Compound & Symmetry & Case & Functional & Volume [Å³/atom] & expt. \\
\hline
cubic RhTi₇ & No. 225 & - & rMS-RPBEl & 16.7 & - \\
C4H6N6O3 & C2/c & at 1 GPa & r²SCAN+D3(BJ) & 8.8 & C4H6N6O3 (C2/c) at ambient pressure: volume 9.76 Å³/atom (100 K, diffraction) \\
In7GaAs4Bi4 & Pm & +0.5% uniaxial strain along [010] & PET-OMAD-S (machine-learned potential) & 32.1 & - \\
rhombohedral BiNi₂GaO₆ & No. 146 & - & hybrid DFT (HSE06) & 10.6 & - \\